Crystal	Space group	Case	Functional	Remark	Result	expt.
HfWN2	P-6m2	O substituting for N, 1 in 18	DFT (PBE)	-	density of states within about 0.4 eV of the Fermi level 0.399 states/eV per atom	-
HfCoNiSi2	P4/nmm	-	PET-OMat-S (machine-learned potential)	-	elastic constant C44 97.73 GPa; Poisson's ratio (Hill average) 0.299; longitudinal speed of sound in a polycrystal 5.794 km/s; transverse speed of sound in a polycrystal 3.103 km/s; elastic Debye temperature 433.8 K	-
rock-salt LiBr	Fm-3m	-	MACE-MPA-0 (machine-learned potential)	-	volume 21 Å³ per atom	volume = 20.81 Å³/atom (diffraction)
ordered In0.25Ga0.75S	P3m1, No. 156	Cl on the S site (site 1 of 4), 2.78% Cl	HSEsol	doubtful	net spin moment of the cell 0.999 μB	-